Computed values

According to r2SCAN, the neutral oxygen interstitial in Rb2LiCoCl6 (rubidium lithium cobalt chloride) [P-3m1, no. 164] (simulation box of 30 atoms) has a maximum change in position of a host atom of 0.848 angstrom.

At the LDA level, a tin dopant on a gallium site in intermetallic TiIrZnGa [F-43m, no. 216] (site fraction 1/8) shows a calculated energy gap between occupied and unoccupied states of 0.000 eV.

According to optB86b-vdW, a tantalum dopant on a niobium site (site 8 of 8) in Nb8As3P5 [Pmm2, no. 25] (doped with 12.5% tantalum) has a density of states within about 0.4 eV of the Fermi energy of 0.279 states/eV per atom.

At the r2SCAN level, the (100) surface plane of intermetallic PtAuCuIn [I-4m2, no. 119] (film thickness 6.0 Å) shows a surface energy per unit area of 1.27 J m⁻².

According to PET-OMAD-S (machine-learned potential), the (100) surface plane of intermetallic Zr4TiIn3 [I4/mmm, no. 139] (film thickness 8.7 Å) has a surface energy per unit area of 1.48 J m⁻².

At the PBEsol+DMFT level, nickel selenate [Cmcm, no. 63] shows a largest persistent d-electron local moment in the paramagnet of 1.870 μ_B and a highest instantaneous on-site magnetic moment of the d electrons of 1.908 μ_B.

According to HSE06, Sn substituting for Ta (3-fold site) in Ba5Ta4O15 [P-3m1] (1 in 4) has a calculated largest energy gap near the Fermi level of 2.833 eV, a calculated energy gap between occupied and unoccupied states of 0.000 eV, a total spin magnetic moment of the cell of 1 μ_B and a largest single-site spin moment (m_max) of 0.315 μ_B. In experiments on undoped Ba5Ta4O15 (P-3m1), the band gap is 3.98 eV (powder, UV-vis diffuse reflectance).

At the r2SCAN level, intermetallic MnCo2Ga4 [P4/mmm, no. 123] shows a density of states within about 0.4 eV of the Fermi energy of 0.457 states/eV per atom and a largest single-site spin moment (m_max) of 3.321 μ_B.